Computed values

SnGe2Te3 (P-3m1), -2% biaxial strain in the (0001) plane by PET-OMat-S (machine-learned potential) => mean atomic volume 28.3 Å3/atom
hexagonal zinc(II) sulfide (P6_3mc, no. 186) by PBEsol => calculated minimum direct band gap 2.096 eV [experiment: ZnS (zincblende, F-43m): band gap = 3.68 eV (300 K)]
cubic Fe4As (P-43m, no. 215) by AM05 => density of states within about 0.2 eV of the Fermi energy 1.099 states/eV per atom, spin polarisation near the Fermi level -38.70 %, largest single-site spin moment (m_max) 2.261 Bohr magnetons
fcc iridium, pressure: 1.5 GPa by MACE-MPA-0 (machine-learned potential) => mean atomic volume 14.3 Å3/atom [experiment: Ir (Fm-3m) at ambient pressure: volume = 14.15 Å³/atom (diffraction)]
cubic RuSnBa2O6 (Fm-3m, no. 225) by optB86b-vdW => magnetic moment 0.21 μB per atom
CsCl-type RhY by PBEsol (remark: doubtful) => density of states within about 0.2 eV of the Fermi energy 0.528 states/eV per atom, Fermi-surface average of vF 4.889 10⁵ m/s
hexagonal In2Co2AgAu (P-6m2, no. 187) by PET-OMat-S (machine-learned potential) (remark: not the ground state) => ΔHf 0.25 eV/atom
molybdenum(IV) sulfide, ultrathin sheet, uniaxial strain εxx = -1%, x ∥ shortest lattice vector by PBE+SOC => ionization potential 5.87 eV
orthorhombic ScNa3As2 (Cmmm, no. 65), pressure: 4 GPa by PBEsol => longest Na bond length in the first coordination shell 2.806 Å, volume change -11.14 %
rhombohedral HgCdS2 (R3m, no. 160), +0.5% uniaxial deformation along [11-20] by PBE => mean atomic volume 26.5 Å3/atom
rhombohedral BiSbSTe2 (R3m, no. 160) by LDA => ΔHf -0.25 eV/atom
monoclinic Al4In4As7Sb (Pm, no. 6) by PBE (remark: doubtful: the gap is so narrow that the bands may be inverted) => hole effective mass mh* harmonically averaged over directions 0.075 mₑ
rocksalt calcium telluride (Fm-3m, no. 225), +2% uniaxial deformation along [001] by r2SCAN => mean atomic volume 33.1 Å3/atom [experiment: unstrained CaTe (Fm-3m): volume = 31.93 Å³/atom (diffraction)]
monoclinic Nb2W2GeSi7 (Pm, no. 6) by MACE-MPA-0 (machine-learned potential) => lowest Γ-point phonon frequency excluding acoustic modes (imaginary reported as negative) 125.5 cm^-1
Mo3VS8 (Pmm2), -0.5% biaxial strain in the (010) plane by GFN1-xTB (tight binding) (remark: doubtful: it relaxed to a cell whose proportions differ from the given one's by over 8%) => density of states within about 0.4 eV of the Fermi energy 0.452 states/eV per atom, energy difference ΔE with respect to the unstrained lattice 0.376 meV atom⁻¹, ⟨σ∥⟩ (tension positive) -0.840 GPa
Nb3Mo3C2N4 (P-3m1) by PBEsol (remark: without LO-TO splitting) => highest Γ-point phonon frequency 658 cm^-1
TaIrCo2 (P4/mmm) by PBE => density of states within about 0.2 eV of the Fermi energy 0.766 states/eV per atom, Fermi-surface average of vF 3.197 10⁵ m/s
La4LuSc3O12 (P-1) by r2SCAN => hole effective mass mh* harmonically averaged over directions 1.151 mₑ
tetragonal InSnScC2 (P-4m2, no. 115) by TPSS => mean atomic volume 20.6 Å3/atom
tetragonal In2TeSe (P4/mmm, no. 123) by PET-MAD-S 1.6 (machine-learned potential) (remark: without LO-TO splitting) => highest Γ-point phonon frequency 98 cm^-1
monoclinic Hf2FeAgF11 (C2/m, no. 12) by PBE+U => ΔHf -3.49 eV/atom
cadmium(II) fluoride, ultrathin sheet by HSE06 => electron affinity 4.40 eV
trigonal Hg2SeTe (P3m1, no. 156), lattice fixed to that of Cd2SeTe by PBEsol (remark: doubtful) => elastic constant C44 10.50 GPa, Poisson's ratio (Voigt–Reuss–Hill average) 0.389, speed of sound (longitudinal, polycrystalline) 2.845 km/s, isotropic aggregate VS 1.211 km/s, Debye temperature from elastic constants 129.6 K
monoclinic SnGa2Cd3O8 (Cm, no. 8), -1.2% (001) biaxial strain by r2SCAN+rVV10 => calculated minimum direct band gap 1.078 eV